DFT results

TaNi4Ga (C2/m), (010) surface, 7.8 Å film by PBEsol → surface energy 2.66 J/m2
ScZrGe (P4/nmm), (001) face, slab thickness = 7.5 Å by PET-OMAD-S (machine-learned potential) → surface energy 0.95 J/m2
PtPdZn4 (C2/m), (100) face, slab thickness = 16.2 Å by PBEsol → workfunction 3.97 eV
MnAuO3 (P21/m) by PBEsol (remark: not the ground state; without LO-TO splitting) → highest-frequency Γ mode without LO–TO splitting 698 1/cm
Mg3TaPd4 (P4/mmm), (110) surface, 4.1 Å film by r²SCAN → workfunction 4.02 eV
Ni2AgCuIn2 (P3m1), (11-20) surface, 8.7 Å film by r²SCAN → workfunction 4.44 eV
ZrRuRhGa (F-43m), (110) surface, 8.8 Å film by PBEsol → surface energy 2.16 J/m2
Zr2TiSe3Te3 (Cm) by r2SCAN+rVV10 → average nearest-neighbor distance around Zr (CN = 8) 3.009 Å
Ti4TaNb3Te4 (I4mm) by r2SCAN+D3(BJ) → ΔH_f -0.52 eV/atom
rock-salt SrO, substitutional Er on the Sr site, 25% Er doping by PBEsol (remark: doubtful) → cell spin magnetic moment 2.144 Bohr magnetons, maximum spin magnetic moment on a single atom 2.269 Bohr magnetons
Rh2Pt3 (I4/mmm) by HSE06 → average DOS within approximately ±0.4 eV of the Fermi level 1.159 states/eV per atom
CaNi4Ga8 (C2/m), Ge substituting for Ga (site 3 of 4), 1 in 16 by N12 → average DOS within approximately ±0.4 eV of the Fermi level 0.367 states/eV per atom
LaScGeO5 (C2/c) by LDA (remark: doubtful: it includes the strain energy of another functional's geometry) → ΔH_f -3.24 eV/atom
VCr3Ru4 (Im-3m) by SevenNet-l3i5 (machine-learned potential) → mean atomic volume 13.4 Å^3/atom
LaPdCuGa (R3m), (11-20) surface, 6.5 Å film by AM05 (remark: doubtful: it includes the strain energy of another functional's geometry) → surface energy 1.32 J/m2
Ta4SnC2P, (11-20) film, about 8 Å thick (on the ordered crystal's own axes), with Ge for the outermost Sn by HSE06 → workfunction 4.21 eV
Ba2ZnBi2 (C2/c), In substituting for Zn, 1 in 6 by r2SCAN+D3(BJ) → energy of substitution 0.44 eV
Zr4Cu4AlGa3 (P-43m) by r2SCAN+SOC → ΔH_f -0.43 eV/atom
Ta4Nb2Si2C7P (Cm), pair arrangement: intermediate by HSE06 (remark: doubtful: it includes the strain energy of another functional's geometry) → pair interaction energy E_int (negative values indicate attraction) -2.447 eV
MgScHf (P4/nmm), (100) surface, 7.9 Å film by r²SCAN → surface energy 1.46 J/m2
orthorhombic CaVO3 (Pnma), substitutional Au on the vanadium site, 1 out of 8 by PBEsol → average DOS within approximately ±0.4 eV of the Fermi level 0.307 states/eV per atom
A15 Nb3Ga by PBEsol → mean atomic volume 16.8 Å^3/atom [experimental value: volume = 17.21 Å³/atom (diffraction)]
W3S4Te2 (Cm), substitutional Bi on the Te site (site 1 of 2), 1 out of 6 by r2SCAN+rVV10 → energy of substitution 1.51 eV
Mo3RuCo2Si3 (P3m1), (11-20) surface, 5.9 Å film by PBEsol → surface energy 2.42 J/m2
Na2CrF4 (P21/c), (010) face, slab thickness = 14.0 Å by r2SCAN+rVV10 → magnetization M 0.57 μB/atom
ordered Hf0.75Ti0.25N (C2/m), substitutional O on the N site (site 1 of 5), 1 out of 24 by LDA → average DOS within approximately ±0.4 eV of the Fermi level 0.367 states/eV per atom
CdHg4STe4 (Imm2), (100) face, slab thickness = 6.8 Å by GAM → ionization potential (IP) 5.01 eV
VF3 (Pnma), (001) surface, 7.8 Å film by HSE06 (remark: doubtful: the result may owe much to the strain of another method's geometry) → computed VBM–CBM gap 0.75 eV
CaPdCuZn (R3m), (11-20) face, slab thickness = 8.5 Å by HSE06 → average DOS within approximately ±0.2 eV of the Fermi level 0.398 states/eV per atom
rutile-type MoO2, (110) face, slab thickness = 6.9 Å by SCAN+rVV10 (remark: doubtful: it includes the strain energy of another functional's geometry) → surface energy 1.54 J/m2
Y3ScAl4 (P4/mmm), (110) face, slab thickness = 12.4 Å by r2SCAN+D3(BJ)-ATM → average DOS within approximately ±0.2 eV of the Fermi level 0.492 states/eV per atom
Li3NbO4 (Pmn21) by r²SCAN → ΔH_f -2.61 eV/atom